Formula  Symmetry  System  Method  Result  expt.
ordered Rb₀.₂₅K₀.₇₅NbN₂  No. 81  -  HSE06  density 3.82 g/cm³; energy above competing phases 8 meV/atom  -
CuNbO3  R3c  -  r2SCAN  hole mass in the heaviest direction 5.14 mₑ; holes' distance to the next band at their edge 0.20 eV; electrons' least distance to the next band, among the states near their edge 0.67 eV; holes' least distance to the next band, among the states near their edge 0.00 eV; complexity factor of the electrons 5.7  -
CaPbClF₃  No. 129  -  G0W0 from r²SCAN  calculated excess of the least direct gap over the band gap by G0W0, before the exciton 0.24 eV  -
ilmenite NaBiO₃  -  -  r²SCAN with independent particles and r²SCAN's gap  electronic permittivity by independent particles 4.48; spread of the onset of absorption between polarisations 0.12 eV  -
Pd₃SnPo  No. 187  -  r2SCAN  share of sunlight that a flat surface absorbs 38 %; plasmonic quality −ε1/ε2 at 633 nm 0.56; reflectance at 633 nm 64 %; transmittance of daylight through a film 10 nm thick 31 %  -
AgInS₂  No. 166  -  r²SCAN, of the electrons alone  refractive index 3.075; birefringence 0.006  AgInS2 (chalcopyrite, I-42d): refractive index = 2.5
K₂GaPb₆  No. 164  -  r2SCAN  volume 32.5 Å³/atom  -
CaZnF4  C2/c  -  r²SCAN+rVV10  net moment 0.00 μB/atom  -
Sr₂Pb₃  No. 127  -  r2SCAN  share of sunlight that a flat surface absorbs 45 %; plasmonic quality −ε1/ε2 at 633 nm 0.21; reflectance at 633 nm 55 %; transmittance of daylight through a film 10 nm thick 32 %  -
CsCl-type TbMg  -  -  r2SCAN  volume 27.5 Å³/atom  volume = 27.35 Å³/atom (diffraction)
BaNiSi  No. 62  -  r²SCAN+rVV10  share of sunlight that a flat surface absorbs 52 %; plasmonic quality −ε1/ε2 at 633 nm 0.00; reflectance at 633 nm 45 %; transmittance of daylight through a film 10 nm thick 43 %; contrast of the reflectance between polarisations at 633 nm 27 points  -
BeTiO₃  No. 12  -  r2SCAN  density 3.84 g/cm³; energy above competing phases 76 meV/atom; cohesive energy 6.51 eV/atom  -
RhSi  No. 221  -  PBEsol  density 8.50 g/cm³; states at Fermi level 1.02 per eV per atom  density = 8.4 g/cm³ (B2, X-ray density)
KHoTi2O6  Pm  no spin  r2SCAN  energy of formation -3.29 eV/atom  -
Cu₃NbTeSe₃  No. 160  -  HSE06  calculated least direct gap 2.50 eV  -
Y₂PtAg  No. 26  -  r2SCAN  share of sunlight that a flat surface absorbs 41 %; plasmonic quality −ε1/ε2 at 633 nm 0.37; reflectance at 633 nm 54 %; transmittance of daylight through a film 10 nm thick 39 %  -